Computed values

Within PBE, MgZnSe2 (P3m1) is found to have a computed minimum direct band gap of 1.628 eV.
$\mathrm{Ga_{Mg}}$ (site 2 of 3) in MgSnO$_{2}$ (Pm, no. 6) (1 in 6) was studied in PBE+D3(BJ), where its substitutional energy equals 3.27 eV.
Neutral $\mathrm{V_{Hf}}$ (site 2 of 2) in SnHf$_{2}$SiO$_{8}$ (Imm2, no. 44) (24-atom cell) was studied in HSE06, where its computed largest gap near E$_{F}$ equals 1.520 eV, its computed energy separation between the highest filled and lowest empty states equals 0.000 eV, its M$_{tot}$ per cell equals 4 μ_B and its largest on-site spin moment equals 0.661 μ_B.
WAlBi (I4mm, no. 107) was studied in PBE (remark: without LO-TO splitting), where its ω$_{max}$(Γ) equals 293 cm⁻¹.
The (100) facet of anatase HfO$_{2}$ (6.0 Å film) was studied in PBE, where its ionization energy equals 6.45 eV.
Within PBEsol, Mg$_{3}$Zn$_{2}$O$_{5}$ (C2/m, no. 12) is found to have an average electron effective mass of 0.29 mₑ.
BaSrO$_{2}$ (P4/mmm, no. 123) was studied in PW91, where its harmonic average of the effective mass of holes over crystal directions equals 0.968 mₑ.
The (111) surface of CeSn3 (Pm-3m) (10.9 Å film) was studied in r2SCAN+D3(BJ) (remark: doubtful: it includes the strain energy of another functional's geometry), where its surface energy equals 0.83 J m⁻².
The (100) facet of HfZrO$_{4}$ (I$\bar{4}$m2, no. 119) (8.0 Å film) was studied in vdW-DF-C09, where its ionization energy equals 6.66 eV.
Within PW91, the (010) facet of Sn$_{2}$Si$_{3}$CGe$_{4}$ (Cm, no. 8) (3.9 Å film) (remark: doubtful: it includes the strain energy of another functional's geometry) is found to have a surface energy of 0.59 J m⁻².
SrHfCd$_{4}$Sb$_{4}$ (P2/m, no. 10) was studied in MACE-MPA-0 (machine-learned potential) (remark: doubtful: it relaxed to a cell whose proportions differ from the given one's by over 8%), where its volume equals 28.2 Å³/atom.
Within PBEsol, ZrTiGe$_{2}$ (P$\bar{6}$m2, no. 187) is found to have a density of states within about 0.2 eV of the Fermi energy of 0.229 states/eV per atom and an average Fermi velocity of 3.729 10⁵ m/s.
$\mathrm{P_{C}}$ in Si$_{5}$C (P3m1, no. 156) (1 in 4) was studied in PBE, where its substitutional energy equals -2.05 eV.
Within PBEsol, a nanosheet of Ga$_{8}$Se$_{5}$Te$_{3}$ is found to have an average electron effective mass of 0.18 mₑ.
A neutral Zn vacancy in MgCd2ZnO4 (Amm2) (32-atom cell) was studied in LDA, where its M$_{tot}$ per cell equals 1.998 μ_B and its largest on-site spin moment equals 0.393 μ_B.
Within r2SCAN, a neutral Sc-on-In antisite in ScInAl2N4 (I-4) (32-atom cell, from the pure elements) (remark: doubtful: it includes the strain energy of another functional's geometry) is found to have a formation enthalpy of -3.21 eV.
Within PBE+D3(BJ), a nanosheet of In$_{3}$GaSe$_{4}$ (Cm, no. 8) (2 layers) is found to have a cleavage energy E$_{cl}$ of 0.31 J m⁻².
The (010) facet of LaSbO$_{4}$ (Pbcn, no. 60) (19.4 Å film) was studied in PBE, where its ionization energy equals 5.09 eV.
Within PET-OMat-S (machine-learned potential), roquesite (CuInS$_{2}$) is found to have a volume of 21.7 Å³/atom. As measured, it has a volume of 21.04 Å³/atom (diffraction).
Within PBE, the (010) facet of GaAlAsSb (Cm, no. 8) (4.2 Å film) is found to have an EA of 3.70 eV.
Within PBEsol, the InGaAl₂O₆ (101̄0) surface (P3̄m1, trigonal) (5.5 Å film) is found to have a surface energy of 1.00 J m⁻².
Within PBEsol, $\mathrm{W_{Mo}}$ in cubic Laves phase ZrMo$_{2}$ (1 in 16) is found to have a substitutional energy of 0.01 eV.
Within BLYP, Ge$_{3}$Si$_{3}$N$_{8}$ (Cc, no. 9) (remark: doubtful: it includes the strain energy of another functional's geometry) is found to have a ΔE$_{f}$ of -0.42 eV per atom.
Within MACE-MPA-0 (machine-learned potential), a neutral Se-on-Te antisite in HfSeTe (P3m1) (27-atom cell, from the pure elements) (remark: doubtful: it includes the strain energy of another functional's geometry) is found to have a formation enthalpy of -0.89 eV.
Within rSCAN, $\mathrm{S_{N}}$ in In$_{3}$NPAs (P3m1, no. 156) (1 in 4) is found to have a density of states within about 0.4 eV of the Fermi energy of 0.084 states/eV per atom.
Al2AsP (Pmc21) was studied in r2SCAN, where its computed minimum direct band gap equals 2.138 eV.
Within MACE-MPA-0 (machine-learned potential), $\mathrm{Ce_{Al}}$ in GaAlO$_{3}$ (R32, no. 155) (1 in 8) is found to have a substitutional energy of 1.04 eV.
Within SCAN, NbSeTe (P6$_{3}$mc, no. 186) is found to have a density of states within about 0.2 eV of the Fermi energy of 0.944 states/eV per atom.
Within PBE, the (010) facet of Ge$_{2}$N$_{2}$O (Cc, no. 9) (5.4 Å film) is found to have a computed band gap E$_{g}$ of 2.45 eV.
Neutral $\mathrm{V_{C}}$ (site 2 of 2) in Si$_{5}$C$_{2}$Ge$_{3}$ (R3m, no. 160) (30-atom cell, from the pure elements) was studied in PBEsol (remark: doubtful), where its formation enthalpy equals -1.21 eV.
BaSr$_{3}$S$_{4}$ (Pm$\bar{3}$m, no. 221) was studied in PBE+D3 (remark: doubtful), where its harmonic average of the effective mass of holes over crystal directions equals 0.558 mₑ, its Hill shear modulus equals 31.05 GPa, its VRH-averaged elastic modulus E equals 77.32 GPa, its highest Γ-point phonon frequency of the simulation cell equals 225.4 cm⁻¹, its energy relative to the composition-weighted average of SrS and BaS in their Fm$\bar{3}$m forms equals -79.92 meV per atom and its Voigt-Reuss-Hill Poisson ratio ν$_{VRH}$ equals 0.245.
Within r2SCAN+D3(BJ)-ATM, Cs2AgAlCl6 (Fm-3m) is found to have a computed largest gap near E$_{F}$ of 2.887 eV and a computed energy separation between the highest filled and lowest empty states of 2.887 eV.